Calculations on SiC (space group P-6m2, #187) ((0001)-plane biaxial strain: +3.6%) with LDA yield a lowest zone-center optical phonon frequency (negative if imaginary) of 70.22 cm-1.

With PBE, we obtain for CsLuMn2O6 (cesium lutetium manganese oxide) (space group P-6m2, #187) a formation enthalpy of -1.7 eV per atom.

With PET-OMAD-S (machine-learned potential), we obtain for SnMgO2 (tin magnesium oxide) (space group P21/m, #11) ((001)-plane biaxial strain: -1.5%) a strain energy Es of 0.865 meV/atom and an average in-plane stress (σxx + σyy)/2 (tensile > 0) of -0.717 GPa.

Calculations on 4H-Ge (space group P63/mmc) (+3% biaxial strain in the (0001) plane) with PET-OMat-S (machine-learned potential) yield a volume per atom of 25 A^3/atom. In the lab, unstrained Ge (Fd-3m) shows a volume of 22.64 Å³/atom (298 K, diffraction).

Calculations on MgGeTe3 (space group Pm, #6) ((001)-plane biaxial strain: -1.2%) with rev-vdW-DF2 yield a maximum distance from Te to its first-shell neighbors of 3.138 Å and an εzz (z normal to the (001) plane) of 1.014 %.

Calculations on Co4NiIrCu2 (space group P2/m) with PBEsol yield a formation enthalpy of 0.1 eV per atom.

Calculations on Ta4Ge3C (space group P-43m, #215) with PET-OMAD-S (machine-learned potential) (remark: doubtful: the cell is unstable against strain in DFT) yield a C11 of 129.5 GPa, a C12 of 117.6 GPa and a C44 of -17.71 GPa.

With LDA, we obtain for In2Ga3As5 (space group Imm2) (-1.6% biaxial strain in the (001) plane) a strain energy Es of 4.055 meV/atom and an average in-plane stress (σxx + σyy)/2 (tensile > 0) of -1.710 GPa.

With SevenNet-0 (machine-learned potential), we obtain for Al4N3F3 (space group C2, #5) a formation enthalpy of -2.0 eV per atom.

With PBE, we obtain for AsSe (space group Fm-3m) a Voigt–Reuss–Hill shear modulus of 16.65 GPa, an isotropic Young's modulus in the Voigt–Reuss–Hill (VRH) scheme of 46.34 GPa, a C11 of 140.3 GPa, a C12 of 36.71 GPa, a C44 of 5.86 GPa and a Poisson's ratio (Voigt–Reuss–Hill average) of 0.392. When AsSe (amorphous) is measured, the Young's modulus is 12.96 GPa.

With r2SCAN, we obtain for Nb3AlC2 (space group P63/mmc) (+2% biaxial strain in the (0001) plane) a lattice parameter a of 3.178 Å, a cell length c of 18.91 Å, a crystal density of 6.619 g/cm^3, a ⟨dNN⟩ of 2.318 Å, a shortest C nearest-neighbour distance of 2.194 Å and a maximum distance from C to its first-shell neighbors of 2.256 Å.

Calculations on roquesite (CuInS2) with rSCAN (remark: doubtful: the gap is so narrow that the bands may be inverted) yield a mh* (harmonic average over directions) of 0.170 mₑ. When it is measured, the hole mass is 1.3 m_e (roquesite, Hall effect).